Task: estimate the rSCAN result for CuAu-ordered InGaP2 (P-4m2) (+2% biaxial strain in the (001) plane).
Answer: atomic volume 23 Å³ per atom

As measured, Be (P63/mmc) has a volume of 8.11 Å³/atom (diffraction).
Task: estimate the r2SCAN meta-GGA result for Be (P63/mmc).
Answer: atomic volume 8 Å³ per atom

When LiI (Fm-3m) is measured, the volume is 27.00 Å³/atom (diffraction).
Q: What does SCAN give for lithium iodide (Fm-3m, cubic)?
A: The atomic volume is 27 Å³ per atom.

Task: estimate the PET-OMAD-S (machine-learned potential) result for TiTaRu2 (P-6m2, hexagonal).
Answer: atomic volume 15 Å³ per atom

Experiment gives LiCu2P2 (I4/mmm) a volume of 14.43 Å³/atom (diffraction).
Q: What does r2SCAN meta-GGA give for LiCu2P2 (I4/mmm, tetragonal)?
A: The atomic volume is 14 Å³ per atom.

Measurements on SnSb (Fm-3m) find a volume of 28.79 Å³/atom (diffraction).
Task: estimate the DFT-LDA result for tin antimonide (I4mm, tetragonal).
Answer: atomic volume 29 Å³ per atom

In experiments on unstrained C (Fd-3m), the volume is 5.67 Å³/atom (diffraction).
Task: estimate the Tersoff (force field) result for diamond (carbon) ((001) in-plane biaxial strain of -1%).
Answer: atomic volume 6 Å³ per atom

Q: What does DFT (PBEsol) give for 1T-LiTiSe2 (P-3m1, trigonal)?
A: The atomic volume is 18 Å³ per atom.

Measurements on ScP (Fm-3m) find a volume of 18.74 Å³/atom (diffraction).
Task: estimate the SevenNet-0 (machine-learned potential) result for rock-salt scandium phosphide (Fm-3m, cubic).
Answer: atomic volume 19 Å³ per atom

Task: estimate the DFT (PBE) result for SrAg3 (Pm-3m, cubic).
Answer: atomic volume 24 Å³ per atom

In the lab, La (Fm-3m) shows a volume of 37.30 Å³/atom (diffraction).
Task: estimate the DFT (PBEsol) result for hcp lanthanum.
Answer: atomic volume 34 Å³ per atom

In experiments on unstrained CsO2 (I4/mmm), the volume is 24.55 Å³/atom (diffraction).
Task: estimate the r2SCAN meta-GGA result for tetragonal CsO2 (I4/mmm) (+1% biaxial strain in the (110) plane).
Answer: atomic volume 23 Å³ per atom

Q: What does DFT (PBE) give for zircon-type scandium arsenate?
A: The atomic volume is 12 Å³ per atom.

Task: estimate the PET-OMAD-S (machine-learned potential) result for CoRh2Al3 (P-3m1, trigonal).
Answer: atomic volume 13 Å³ per atom

Task: estimate the PET-MAD-S 1.6 (machine-learned potential) result for YGaN2 (P-4m2, tetragonal).
Answer: atomic volume 15 Å³ per atom

Measurements on unstrained ZnTe (F-43m) find a volume of 28.22 Å³/atom (diffraction).
Q: What does PET-OMAD-S+D3(BJ) (machine-learned potential) give for zinc telluride (+3% axial strain in the [111] direction)?
A: The atomic volume is 27 Å³ per atom.